Simulation summary

[DFT (PBEsol)] SrGeS₂ (R-3m, No. 166): calculated band gap = 1.57 eV
[hybrid DFT (HSE06)] NbNi (P4/mmm, No. 123), on the lattice of VNi (remark: without LO-TO splitting): highest phonon wavenumber at q = 0 (without LO–TO splitting) = 344 cm-1
[DFT (PBEsol)] K₂Na₂OSe (P4mm, No. 99), +1.6% biaxial strain in the (100) plane: strain energy = 2.114 meV/atom, avg. in-plane stress (+ = tension) = 0.922 GPa
[DFT (PBEsol)] LaPdGeP (P4/nmm, No. 129): bulk resistivity at room temperature = 45.4 μΩ cm
[SevenNet-0+D3(BJ) (machine-learned potential)] monocalcium silicate (P2₁2₁2₁, No. 19): average volume per atom = 13.5 Å^3/atom; vs experiment: CaSiO3 (P-1): volume 13.36 Å³/atom (diffraction)
[DFT (PBEsol)] gallium monophosphide (Cmc2₁, No. 36): VRH shear modulus G = 52.67 GPa, E_VRH = 130.9 GPa, max. Γ phonon freq. (computed cell) = 366.3 cm-1, Poisson's ratio (Voigt–Reuss–Hill average) = 0.243, longitudinal wave velocity of the polycrystalline aggregate = 6.100 km/s, vt (polycrystal) = 3.555 km/s; vs experiment: GaP (F-43m): shear modulus 56 GPa (polycrystal, 298 K), Young's modulus 139 GPa (polycrystal, 298 K), Poisson's ratio 0.244 (isotropic average of measured elastic constants), longitudinal speed of sound 6.32 km/s (298 K), transverse speed of sound 3.75 km/s
[r2SCAN+rVV10] nickel diselenide (P-3m1, No. 164): density of electronic states g(E) within roughly 0.2 eV on either side of the Fermi level = 0.435 states/eV per atom, ⟨vF⟩ = 4.841 10⁵ m/s
[DFT (PBEsol)] YIn₂ScO₆ (P1, No. 1): crystallographic density Dx = 5.793 g/cm^3, mean distance to the closest neighbouring atom = 2.113 Å, unit cell dimension a = 6.397 Å, lattice parameter b = 6.409 Å, c-axis lattice parameter = 6.434 Å, avg. NN distance at the In site (6 neighbors) = 2.211 Å